Calculated properties

| Crystal | Symmetry | System | Functional | Result | experimental value |
|---|---|---|---|---|---|
| palladium platinum chloride (PdPtCl$_4$) | Pc, no. 7 | freestanding sheet, number of layers: 2 | DFT (LDA) | theoretical smallest valence-to-conduction band gap at the same k-point 1.050 eV | - |
| ordered Hf$_{0.5}$Zr$_{0.5}$O$_2$ | Pc, no. 7 | - | DFT-r2SCAN | cell length a 5.043 Å; unit cell dimension b 5.253 Å; unit-cell parameter c 5.069 Å; calculated density 8.254 g/cc; average nearest-neighbor distance ⟨d$_{NN}$⟩ 2.061 Å; β angle of the conventional unit cell 90.43 deg | - |
| hafnium titanium niobium nitride (Hf$_2$TiNb$_3$N$_6$) | P3m1, no. 156 | O$_{\mathrm{N}}$ center (site 3 of 6), doped with 4.17% oxygen | DFT-PBE | average DOS within approximately ±0.4 eV of the Fermi level 0.326 states/eV per atom | - |
| half-Heusler LiMgBi | F-43m | neutral Bi vacancy, 24-atom cell | DFT-PBEsol | mean outward NN displacement Δr around the defect -0.055 Å; maximum host-atom displacement 0.224 Å | - |
| titanium cobalt silicide (TiCoSi) | P31m, no. 157 | neutral Co$_{\mathrm{Si}}$ center (next to 6 Co and 3 Ti), periodic cell with 27 atoms | DFT-r2SCAN | average DOS within approximately ±0.4 eV of the Fermi level 0.675 states/eV per atom | - |
| intermetallic PtCu$_2$ | I4/mmm, no. 139 | neutral Pt$_{\mathrm{Cu}}$ center, 27-atom supercell, Pt-rich conditions | DFT-PBEsol | formation energy E$_f$ -0.1 eV | - |
| ZnSnBr6 | - | sheet | DFT-PBEsol | cell length a 6.570 Å; average nearest-neighbor distance ⟨d$_{NN}$⟩ 2.603 Å; vertical distance between the top and bottom atoms 3.022 Å; Br–neighbour distance averaged over the 2 closest atoms 2.612 Å | - |
| tantalum arsenide (TaAs$_2$) | C2/m, no. 12 | - | DFT-PBEsol | formation energy from the elements -0.5 eV atom⁻¹ | - |
| orthorhombic Sr2Si | Pnma | - | PBE+D3(BJ) | formation energy from the elements -0.5 eV atom⁻¹ | formation enthalpy -119.1 kJ/mol (powder, 298 K, Knudsen effusion mass spectrometry and weight loss) |
| gallium indium oxide (GaInO$_3$) | R$\bar{3}$, no. 148 | (0001) surface plane, d$_{slab}$ = 14.1 Å | MACE-MPA-0+D3(BJ) (machine-learned potential) | specific surface energy 1.6 J/m² | - |
| intermetallic Ti$_4$FeCo$_3$ | Im$\bar{3}$m, no. 229 | - | DFT-PBEsol | magnetization M 0.3 μB/atom | - |
| SnPtTe4 | - | (110) film, about 11 Å thick ({100} on the underlying cubic axes), with Hf for the outermost Pt | DFT-PBEsol | CBM depth below vacuum 4.6 eV | - |
| Al$_2$CTe | R3m, no. 160 | - | DFT-HSE06 | theoretical band gap 0.5 eV | - |
| ZnSiSb2 | R3m | Ga substituting for Zn, 1 in 7 | PBE+D3(BJ) | cell length a 4.301 Å; unit-cell parameter c 20.68 Å; mean dopant–neighbour distance over the 4 closest atoms 2.630 Å; volume change per atom 0.636 % | - |
| α-GeSe | - | freestanding sheet, number of layers: 4 | HSE06@PBE | CBM depth below vacuum 3.5 eV | GeSe (Pnma): electron affinity 4.27 eV (ionisation energy less the band gap) |
| Rb2Pt3S4 | Fmmm | - | DFT-PBEsol | static ε$_r$ 11 | - |